Computed values

Compound, Symmetry, Case, measured, Method, Remark, Result
rock-salt potassium fluoride, -, -, band gap = 10.7 eV (rocksalt), HSE06@PBE, -, theoretical Eg 8.44 eV
willemite-II Si3N4, I-43d, "O substituting for N, 6.25% O", -, DFT-PBEsol, doubtful, net μ_spin per cell 0.282 Bohr magnetons; maximum local spin moment 0.011 Bohr magnetons
F6K2MgMn(110), C2/m, 9.3 Å film, -, DFT-PBE, -, total magnetic moment per atom 0.50 μ_B/atom
LiNbO3-type zinc tin trioxide, R3c, "zinc-site copper, 1 in 8", -, DFT-PBEsol, -, net μ_spin per cell 1.001 Bohr magnetons; maximum local spin moment 0.610 Bohr magnetons
TaAs (tantalum monoarsenide), I41md, "(110) face, 7.3 Å film", -, DFT-PBE, -, WF 4.27 eV
CdS2SeZn2(100), Imm2, 6.0 Å film, -, SevenNet-0 (machine-learned potential), -, surface energy σ 0.37 J/m2
F9LuSc2, Cmmm, "neutral interstitial lutetium, 24-atom cell", -, DFT-r2SCAN, -, theoretical widest DOS gap near the Fermi level EF 4.562 eV; theoretical electronic gap between occupied and empty levels 0.810 eV
Hf2SeTe3, P3m1, "tellurium-site antimony (site 3 of 3), 1 in 12", -, r2SCAN+rVV10, -, ΔE_sub 1.54 eV
MgWO4, I41/amd, -, "MgWO4 (P2/c): optical gap = 4.17 eV (at an unstated temperature, by ultraviolet–visible spectroscopy, on a sample made by solid-state reaction)", PBE0@PBE, -, theoretical Eg (direct) 6.878 eV
CdI2-type anhydrous magnesium chloride, -, -, -, vdW-DF-cx, -, second-order elastic constant C44 6.36 GPa; isotropic Poisson ratio (VRH) 0.227
GeSb2Te4 (GST-124), R-3m, -, -, PET-MAD-S 1.6 (machine-learned potential), -, volume per atom 29.9 Å3/atom
HfHgO3, R32, -, -, DFT-PBE, -, volume per atom 15.3 Å3/atom
zinc-blende CdS, F-43m, -, "band gap = 2.42 eV (sphalerite, 298 K)", PBE0@PBE, -, theoretical Eg 2.75 eV
AlIMg2N2, I-4m2, "neutral iodine vacancy, 30-atom cell", -, HSE03, -, theoretical electronic gap between occupied and empty levels 0.471 eV; net μ_spin per cell 0.981 Bohr magnetons; maximum local spin moment 0.021 Bohr magnetons
BaSrTi2O6 (BST 50/50), R3m, -, -, DFT-PBEsol, -, frequency of the highest optical mode at Γ in the computed cell 793.6 cm-1
zinc-blende magnesium selenide(110), -, 6.3 Å film, "bulk MgSe (zinc blende, F-43m): band gap = 4.05 eV (300 K)", HSE06@PBE, -, theoretical Eg (direct) 3.642 eV
wurtzite ZnO, P63mc, "(10-10) surface, 5.6 Å film", electron affinity = 4.6 eV ((10-10) face), HSE06@PBE, -, EA 4.37 eV
MnBi, P63/mmc, "(11-20) surface, 6.3 Å film", -, WC, -, surface energy σ 1.03 J/m2
alpha-copper indium selenide, -, "indium-site gallium, 1 in 8", "undoped CuInSe2 (chalcopyrite, I-42d): band gap = 1.04 eV (single crystal, 300 K, spectroscopic ellipsometry)", DFT-HSE06, -, theoretical widest DOS gap near the Fermi level EF 0.854 eV; theoretical electronic gap between occupied and empty levels 0.854 eV
AlTaO4 (aluminum orthotantalate), C2/c, "(010) face, 5.0 Å film", -, DFT-PBE, -, EA 3.66 eV
Cr2MoSi6(001), C222, 6.4 Å film, -, PET-OMAD-S (machine-learned potential), -, surface energy σ 2.05 J/m2
Bi (elemental bismuth), -, "(11-20)-oriented slab, about 12 Å thick", -, DFT-PBE, -, unit-cell parameter a 4.827 Å; unit-cell parameter b 6.655 Å; average nearest-neighbor distance 3.006 Å; out-of-plane distance between the outermost atoms 8.806 Å
GaN2Sc, R-3m, -, -, DFT-HSE06, -, theoretical widest DOS gap near the Fermi level EF 2.714 eV; theoretical electronic gap between occupied and empty levels 2.714 eV
Al2AsP(11-20), R3m, 7.9 Å film, -, HSE03, -, valence band maximum below the vacuum level 5.90 eV
CNNb2, Pm, "carbon-site phosphorus (site 1 of 3), 1 in 6", -, SevenNet-l3i5 (machine-learned potential), -, ΔE_sub 0.20 eV
tetragonal tungstia, P4/nmm, -, "WO3 (yellow, P21/c): formation enthalpy = -840 kJ/mol (298 K)", DFT-PBE, -, ΔHf -2.16 eV per atom
GeO4Sn, P21/c, -, -, MACE-MPA-0+D3(BJ) (machine-learned potential), -, ΔHf -1.77 eV per atom
Ta2NbCr3N6, P31m, -, -, DFT-r2SCAN, -, "electronic density of states near the Fermi level (within about 0.4 eV) 0.433 states/eV per atom; near-EF spin polarization 2.54 %; maximum local spin moment 2.234 Bohr magnetons; E_mix (ref. NbCrN2 and TaCrN2, both P3m1) -2.663 meV atom⁻¹"
B1 caesium chloride(001), -, 13.8 Å film, CsCl (Pm-3m): ionisation energy = 7.71 eV (photoelectric threshold), DFT-PBE, -, valence band maximum below the vacuum level 5.79 eV
Ga2AlNP2, Imm2, "(100) surface, 7.3 Å film", -, DFT-PBE, -, theoretical Eg (direct) 0.461 eV
HfN2Ti3(010), Amm2, 10.4 Å film, -, DFT-PBEsol, -, surface energy σ 2.42 J/m2
MgGeP2, I-42d, -, "MgGeP2 (sphalerite, F-43m): density = 2.92 g/cm³ (298 K, X-ray)", DFT-r2SCAN, -, ρ_calc 3.000 g cm⁻³; average nearest-neighbor distance 2.382 Å; unit-cell parameter a 5.757 Å; lattice parameter c 10.62 Å; mean separation ⟨d⟩ between germanium and its 4 closest neighbors 2.331 Å